First-principles data

TiNiSi-type LaPtSn (Pnma)
functional: r2SCAN
compression modulus: 99 GPa

L21 Zn2AuAg
functional: r2SCAN
compression modulus: 124 GPa

Nb-Re compound Nb8Re (I4/mmm)
functional: r2SCAN
compression modulus: 191 GPa

B1 strontium monoselenide
functional: r2SCAN+rVV10
compression modulus: 47 GPa
experiment: bulk modulus 45 GPa (powder, high-pressure X-ray diffraction)

Sc4GeS3 (I4/mmm)
functional: r2SCAN
compression modulus: 98 GPa

Ga3In28AsO48 (P-1)
functional: r2SCAN
compression modulus: 171 GPa

MgAg2Au (I4/mmm)
functional: r2SCAN
compression modulus: 101 GPa

cesium bismuth chloride CsBiCl4 (Cmc2_1)
functional: r2SCAN+rVV10
compression modulus: 15 GPa

Zn2(PO4)(OH) (P-1)
functional: r2SCAN+rVV10
compression modulus: 82 GPa

scandium hafnium nitride Sc3Hf5N8 (R-3m)
functional: r2SCAN
compression modulus: 254 GPa

zinc scandium sulfide ZnSc2S4 (Fd-3m)
functional: r2SCAN
compression modulus: 82 GPa

SnV2O7 (Pa-3)
functional: r2SCAN+rVV10
compression modulus: 59 GPa

Fe6CoSi (P4/mmm)
functional: r2SCAN
compression modulus: 182 GPa

gadolinium antimonide Gd5Sb3 (P6_3/mcm)
functional: r2SCAN+rVV10
compression modulus: 66 GPa

Cu2P7 (C2/m)
functional: r2SCAN
compression modulus: 78 GPa

hafnium manganese arsenide HfMnAs (Pnma)
functional: r2SCAN
compression modulus: 134 GPa

Sc-Co-In compound Sc5Co2In4 (Pbam)
functional: r2SCAN
compression modulus: 83 GPa

nickel gallium bismuth phosphide NiGa15Bi8P8 (C2)
functional: r2SCAN+rVV10
compression modulus: 64 GPa

Be7AgMg8Si16P32 (I-4)
functional: r2SCAN
compression modulus: 87 GPa

Mg2Cu3Zn (R-3m)
functional: r2SCAN+rVV10
compression modulus: 101 GPa

olivine-type Mg2SiS4 (Pnma)
functional: r2SCAN+rVV10
compression modulus: 62 GPa

Hf2Al3C4 (P63/mmc)
functional: LDA
compression modulus: 215 GPa

schiavinatoite (NbBO4)
functional: PBEsol
compression modulus: 273 GPa

manganese palladium antimonide MnPd5Sb (P4/mmm)
functional: r2SCAN
compression modulus: 148 GPa

CoSc7Br12 (R-3)
functional: r2SCAN+rVV10
compression modulus: 29 GPa

lithium iron scandium oxide Li2FeScO4 (I-4m2)
functional: r2SCAN+U
compression modulus: 135 GPa

Fe2Rh (Cmcm)
functional: r2SCAN
compression modulus: 201 GPa

chromium nickel boride CrNi2B4 (Immm)
functional: r2SCAN
compression modulus: 258 GPa

La-Rh-Cd compound La2Rh2Cd (P4/mbm)
functional: LDA
compression modulus: 96 GPa

Ti(CO3)2 (P21/c)
functional: r2SCAN
compression modulus: 37 GPa

CaTiMoP3O12 (R3c)
functional: r2SCAN+U
compression modulus: 127 GPa

B2 ZnSc (Pm-3m)
functional: PBEsol
compression modulus: 84 GPa